monoclinic UCa₂P₂O₁₀ in C2/m by LDA+U -> V/N 12 Å^3/atom
Pt3Ni3GeSi2 in I-4m2 by MACE-MPA-0 (machine-learned potential) -> V/N 15 Å^3/atom
trigonal Cd₅BeSe₆ in P3m1 by HSE06 -> V/N 27 Å^3/atom
trigonal AuPdV₂S₄ in P3̄m1 by PBEsol -> V/N 16 Å^3/atom
tetragonal CuIr₅ in P4/mmm by r2SCAN -> V/N 14 Å^3/atom
Cu2SiSe3 in Cm, Cm order by r2SCAN -> V/N 21 Å^3/atom
CuNiO2 in I4122 by r2SCAN -> V/N 10 Å^3/atom
monoclinic Al₄CuIr₃ in P2/m by PBEsol -> V/N 14 Å^3/atom
triclinic C₁₂H₁₀CuN₁₂ in P1̄, (001) plane strained biaxially by -0.75% by r²SCAN+D3(BJ) -> V/N 10 Å^3/atom [experiment: unstrained C12H10CuN12 (P-1): volume 10.92 Å³/atom (293 K, diffraction)]
Fe4Pt3Co in C2/m by r2SCAN -> V/N 13 Å^3/atom
HfNb4CN4 in R3m by PBEsol -> V/N 11 Å^3/atom
rhombohedral CoRu₃Sc₂ in R3̄m by LDA -> V/N 15 Å^3/atom
trigonal ordered Hf₀.₅Zr₀.₅S₂ in P3̄m1 by r²SCAN+D3(BJ) -> V/N 23 Å^3/atom
orthorhombic Zn₃STe₂ in C222, (001) plane strained biaxially by -2.25% by r2SCAN -> V/N 22 Å^3/atom
orthorhombic AlSn₅Co₆ in Cmmm, ISPIN = 1 by r2SCAN -> V/N 14 Å^3/atom
monoclinic ordered In₀.₆Al₀.₄P₀.₂Sb₀.₈ in C2, (001) plane strained biaxially by -3% by r2SCAN -> V/N 29 Å^3/atom